DFT results

crystal, symmetry, functional, result, expt.
chalcopyrite AgAlS₂, #122, r²SCAN, ordinary refractive index 2.319; nc 2.243, refractive index = 2.3 (chalcopyrite)
Ca₄Sb₂S, #122, r²SCAN, ordinary refractive index 2.821; nc 2.886, -
Zn₂TeSe, #8, r²SCAN, refractive index for light polarized at θ = 4° from z and φ = 0° from x 2.678; n (E ∥ b) 2.684; refractive index for light polarized at θ = 86° from z and φ = 180° from x 2.685, -
strontium lanthanum aluminum oxide (SrLaAlO₄), #107, r²SCAN, ordinary refractive index 1.996; nc 2.013, "SrLaAlO4 (alloy, I4/mmm): refractive index = 1.9754 (in the basal plane, ellipsometry at 488 nm), refractive index = 1.996 (along c, ellipsometry at 488 nm)"
Mo₃Se₄S₂, #156, r²SCAN, ordinary refractive index 3.897; nc 2.366, -
magnesium cadmium zinc selenide (MgCdZn₂Se₄), #121, r²SCAN, ordinary refractive index 2.402; nc 2.400, -
Li3(N2H4)(BH4)3, P21, r²SCAN, n (E ∥ b) 1.546; refractive index for light polarized at θ = 51° from z and φ = 0° from x 1.559; refractive index for light polarized at θ = 39° from z and φ = 180° from x 1.565, -
scandium tantalum oxide (Sc₃TaO₇), #20, r²SCAN, refractive index na (E ∥ a) 2.177; n (E ∥ b) 2.196; nc 2.122, -
Cd₂SeS, #122, r2SCAN and r2SCAN+rVV10, ordinary refractive index 2.446; nc 2.451, "Cd2SeS (alloy, P63mc): refractive index = 2.35 (film, transmission)"
BaCaMgSbAs, #36, r²SCAN, refractive index na (E ∥ a) 2.938; n (E ∥ b) 2.944; nc 2.874, -
SrNiTeO₆, #149, r²SCAN, ordinary refractive index 2.342; nc 1.810, -
wurtz-kesterite Ag₂ZnSiS₄, -, r²SCAN, n (E ∥ b) 2.377; refractive index for light polarized at θ = 5° from z and φ = 180° from x 2.412; refractive index for light polarized at θ = 85° from z and φ = 0° from x 2.443, -
Be₂Ge₂As₃P, #5, r²SCAN, refractive index for light polarized at θ = 27° from z and φ = 0° from x 3.246; n (E ∥ b) 3.281; refractive index for light polarized at θ = 63° from z and φ = 180° from x 3.307, -
MgAu2(SO4)4, Fdd2, r²SCAN, refractive index na (E ∥ a) 1.928; n (E ∥ b) 1.535; nc 1.882, -
bismuth indium selenide (BiInSe₃), #160, r²SCAN, ordinary refractive index 3.626; nc 3.124, -
BaAu₂GeSe₂S₂, #5, r2SCAN and r2SCAN+rVV10, refractive index for light polarized at θ = 52° from z and φ = 0° from x 2.467; n (E ∥ b) 2.574; nc 2.779, -
Cu2Ga2SeS3, C2, r²SCAN, refractive index for light polarized at θ = 71° from z and φ = 180° from x 2.790; n (E ∥ b) 2.805; refractive index for light polarized at θ = 19° from z and φ = 0° from x 2.817, -
ZnGa₂Te₂Se₂, #1, r2SCAN and r2SCAN+rVV10, refractive index for light polarized at θ = 90° from z and φ = −177° from x 2.792; refractive index for light polarized at θ = 56° from z and φ = 93° from x 2.799; refractive index for light polarized at θ = 34° from z and φ = −87° from x 2.912, -
zinc beryllium oxide (Zn₃BeO₄), #31, r²SCAN, refractive index na (E ∥ a) 1.950; n (E ∥ b) 1.949; nc 1.969, -
Ag2Ga2Te3Se, C2, r²SCAN, n (E ∥ b) 3.062; refractive index for light polarized at θ = 23° from z and φ = 180° from x 3.069; refractive index for light polarized at θ = 67° from z and φ = 0° from x 3.082, -
praseodymium zirconium fluoride (PrZr₃F₁₅), #160, r²SCAN, ordinary refractive index 1.560; nc 1.559, -
barium scandium aluminum oxide (Ba₂ScAlO₅), #8, r²SCAN, refractive index for light polarized at θ = 67° from z and φ = 180° from x 1.922; refractive index for light polarized at θ = 23° from z and φ = 0° from x 1.926; n (E ∥ b) 1.939, -
Zn₂Ge₂As₃P, #5, r²SCAN, n (E ∥ b) 3.523; refractive index for light polarized at θ = 10° from z and φ = 180° from x 3.523; refractive index for light polarized at θ = 80° from z and φ = 0° from x 3.595, -
Sr₂Ga₂SiO₇, #4, r²SCAN, refractive index for light polarized at θ = 83° from z and φ = 0° from x 1.720; n (E ∥ b) 1.730; refractive index for light polarized at θ = 7° from z and φ = 180° from x 1.730, -